Ni7CoSi2Ge2 (Pm, no. 6) | PET-OMat-S (machine-learned potential) | atomic volume: 11.4 Å3/atom
Hg5Pb3S8 (P3m1, no. 156) | CAM-B3LYP | theoretical E_g: 3.47 eV
Zr2Ba2O5 (P4/mmm, no. 123) | LDA | atomic volume: 15.5 Å3/atom
Ga5Al3Te3Se5 (P3m1), at 1 GPa | MVS | harmonic average of the effective mass of holes over crystal directions: 0.393 mₑ
FeCo2Si (Fm-3m, no. 225) | PBEsol | atomic volume: 10.7 Å3/atom
InPdF6 (P-1, no. 2), -2.4% uniaxial strain along [100] | r²SCAN | unit cell dimension a: 4.912 Å | b-axis lattice constant: 5.087 Å | cell parameter along the c axis: 5.557 Å | theoretical density: 5.188 g cm⁻³ | average nearest-neighbor distance: 1.994 Å | shortest Pd–neighbor distance in the first coordination shell: 1.963 Å
ZrTlAg3S4 (P-43m, no. 215) | BEEF-vdW | formation enthalpy: -0.67 eV atom⁻¹
Sc3Ni2Al (P4/mmm) | HSE06 (remark: without LO-TO splitting) | highest Γ-point phonon frequency: 314 cm^-1
UAsTe (P4/nmm, no. 129), +3% biaxial strain in the (001) plane | r²SCAN (remark: doubtful; without LO-TO splitting) | highest Γ-point phonon frequency: 172 cm^-1
Cu3As2O8 (P-1) | PBEsol (remark: not the ground state) | magnetic moment per atom: 0.19 μB per atom
ScB4Sb5 (I-4) | PET-MAD-S 1.6+D3(BJ) (machine-learned potential) | elastic stiffness constant C44: 30.09 GPa | ν_H: 0.366 | longitudinal sound velocity v_l (polycrystalline): 4.363 km/s | speed of sound (shear waves, polycrystal): 2.004 km/s | Debye temperature (elastic): 244.6 K
AlSeCl (Pmmn) | r²SCAN+D3(BJ) | onset of the high-absorption region (α ≥ 10/μm): 3.870 eV | R at 589 nm: 17.42 % | index of refraction n for 589 nm light: 2.433 | imaginary refractive index (589 nm): 0.002 | index of refraction n for 193 nm light: 2.698 | imaginary refractive index (193 nm): 1.067
cubic perovskite lead hafnate | LDA | atomic volume: 13.6 Å3/atom [experimental value: PbHfO3 (Pbam): volume = 13.97 Å³/atom (diffraction)]
Hf2NbS3Te3 (P3m1) | r²SCAN+D3(BJ) | formation enthalpy: -1.19 eV atom⁻¹
SrLaAgS2Se (Cmcm) | HSE06 | theoretical minimum direct energy gap: 2.742 eV
Fe6Al2N (P4/mmm) | r²SCAN | magnetic moment per atom: 1.54 μB per atom
W2NbB6 (R-3m, no. 166) | r²SCAN | electronic density of states near the Fermi level (within about 0.2 eV): 0.304 states/eV per atom
PbCu3 (R-3m, no. 166) | PET-OMat-S (machine-learned potential) | bulk modulus: 89 GPa
Zn4CdMgO6 (P3, no. 143), +3% biaxial strain in the (0001) plane | PBEsol | theoretical E_g: 0.87 eV
PbFeBe4 (F-43m, no. 216) | BEEF-vdW | formation enthalpy: 0.34 eV atom⁻¹
Al4AgCo3 (P4/mmm, no. 123), at 3 GPa | HSE12s | atomic volume: 12.2 Å3/atom
RbKH2I4 (I422), I422 order with 33% unlike pairs | TASK | theoretical E_g: 5.23 eV
Al3GaP2As2 (Amm2, no. 38), -1.6% biaxial strain in the (010) plane | HSE06 | atomic volume: 21.2 Å3/atom
CoPt2Pd2 (I4/mmm) | SevenNet-l3i5 (machine-learned potential) | elastic stiffness constant C44: 92.47 GPa | ν_H: 0.355 | longitudinal sound velocity v_l (polycrystalline): 4.459 km/s | speed of sound (shear waves, polycrystal): 2.112 km/s | Debye temperature (elastic): 289.9 K
ordered Al4.5In1.5N (P-3m1, no. 164) | PBEsol+SOC | electronic density of states near the Fermi level (within about 0.4 eV): 0.349 states/eV per atom
IrMo2Ge2 (P4/mbm, no. 127), on the lattice of Ti2IrGe2 | MS0 | electronic density of states near the Fermi level (within about 0.2 eV): 0.933 states/eV per atom
Mg3Y3RhAgZn (P-6) | r²SCAN | formation enthalpy: -0.44 eV atom⁻¹
Co2Sr2CP2 (C2/m, no. 12) | PBEsol | formation enthalpy: -0.63 eV atom⁻¹
Al2In3As2Sb3 (Cm, no. 8) | AM05 (remark: doubtful: the gap is so narrow that the bands may be crossed or inverted) | theoretical minimum direct energy gap: 0.134 eV
η2-CuAl (C2/m, no. 12), +1.5% biaxial strain in the (001) plane | EAM (force field) | atomic volume: 13.5 Å3/atom [experimental value: unstrained CuAl (C2/m): volume = 14.03 Å³/atom (diffraction)]
InCuSi2O6 (R3, no. 146) | MACE-MPA-0 (machine-learned potential) (remark: without LO-TO splitting) | highest Γ-point phonon frequency: 725 cm^-1
OsTaTi2 (P4/mmm, no. 123) | MACE-MPA-0 (machine-learned potential) | atomic volume: 16.1 Å3/atom